As measured, unstrained InAg3 (Pm-3m) has a volume of 17.79 Å³/atom (diffraction). At the r2SCAN meta-GGA level, tetragonal InAg3 in No. 139 (-0.8% uniaxial strain along [001]) shows a cell volume per atom of 18.4 A^3/atom. At the DFT (PBEsol) level, rhombohedral Mo5Ta2 in No. 166 (-2% biaxial strain in the (10-10) plane) shows a cell volume per atom of 15.6 A^3/atom. At the r2SCAN+rVV10 level, monoclinic PtTi4S10 in No. 12 shows a cell volume per atom of 19.3 A^3/atom. At the DFT (PBEsol) level, triclinic ordered MgTe0.25Se0.25S2.5 in No. 2 (at 2 GPa) shows a cell volume per atom of 19.9 A^3/atom.